DFT results

Ti2MoPt (space group No. 123) by mBEEF → volume 15.3 Å³/atom
Zr3As2O3 (space group No. 63) by r²SCAN+D3(BJ)-ATM → volume 18.3 Å³/atom
TaMoIrPt (space group No. 47) by r2SCAN → volume 15.4 Å³/atom
BaSrPb (space group No. 216) by LDA → volume 43.9 Å³/atom
ZnCd2Te3 (space group P3m1) by LDA → volume 30.6 Å³/atom
MgMnNi4Au2N2 (space group I4/mmm), -3% biaxial strain in the (100) plane by r²SCAN+rVV10 (remark: not the ground state) → volume 11.3 Å³/atom
InTiGa2 (space group No. 123) by LDA → volume 16.6 Å³/atom
VGe2 (space group No. 139) by AM05 → volume 14.2 Å³/atom
Ti3VSi4 (space group Pmmm) by LDA → volume 13.5 Å³/atom
Sr2CdO2Br2 (space group No. 12) by r²SCAN-L → volume 23.3 Å³/atom
CsAgTe (space group No. 129) by LDA → volume 32.3 Å³/atom
Zr2Ti3WC6 (space group P4/mmm) by PBEsol → volume 10.9 Å³/atom
Ga4N3As (space group No. 156), uniaxially strained by -3% along [1-100] by r²SCAN+SOC → volume 13.6 Å³/atom
monoclinic NiP2 (space group C2/c) by r2SCAN → volume 14.6 Å³/atom; vs experiment: volume 14.59 Å³/atom (diffraction)
Si2S3O (space group No. 5) by r2SCAN → volume 20.6 Å³/atom
HfRu2TiO8 (space group No. 35) by LDA → volume 10.5 Å³/atom